Computed values

ordered Sc0.5In0.25Al0.25N (R-3m, rhombohedral) / r2SCAN meta-GGA / hole mass (harmonic mean over directions) 0.652 m_e
Ca2AsCl (P3m1, trigonal) / DFT (PBE) (remark: doubtful) / hole mass (harmonic mean over directions) 1.014 m_e
ordered Ga0.5Al0.5P (P3m1, trigonal), (11-20) face, thickness t = 7.7 Å / PBE+D3(BJ) (remark: doubtful: it includes the strain energy of another functional's geometry) / surface energy 1.0 J/m²
Cd5Hg2SeTe6 (Imm2, orthorhombic), neutral antisite Cd on the Hg sublattice, supercell of 28 atoms / r2SCAN meta-GGA / mean outward shift of the defect site's first shell of neighbours -0.007 Å / largest shift of a host atom 0.013 Å
titanium tin antimonide Ti3Sn2Sb2 (C2/m, monoclinic), (100) face, thickness t = 13.1 Å / DFT (PBEsol) / work function 3.9 eV
ordered Mg0.5Zn0.5O (Cm, monoclinic), (010) face, thickness t = 4.9 Å / PBE+D3 / electron affinity 3.6 eV
tungsten diselenide (WSe2) (P63/mmc, hexagonal), neutral Se interstitial, (0001) biaxial strain ε = -1.2%, 24-atom cell, W-rich limit / MACE-MPA-0+D3(BJ) (machine-learned potential) / defect formation energy 3.3 eV
GeSc2SeTe3 (Imm2, orthorhombic), (010) face, thickness t = 5.9 Å / DFT (PBEsol) / electron affinity 4.1 eV
BaSrTi2O6 (P4mm), Zr substituting for Ti (6-fold site), 1 in 6 / optB88-vdW (remark: doubtful: it includes the strain energy of another functional's geometry) / substitution energy -0.6 eV
monoclinic germanium arsenide, 2D form, 2 ML / HSE06@PBE / theoretical band gap 1.5 eV [experimental value: bulk GeAs (monoclinic layered, C2/m): band gap 0.8 eV (single crystal, 77 K, scanning tunnelling spectroscopy)]
rhombohedral molybdenum disulfide, 2D form, 3 ML / RPBE (remark: doubtful) / electron affinity 4.1 eV [experimental value: MoS2 (P63/mmc): electron affinity 4 eV]
ordered ZnS0.6Te0.4 (C2, monoclinic) / HSE06@PBE / theoretical band gap 2.5 eV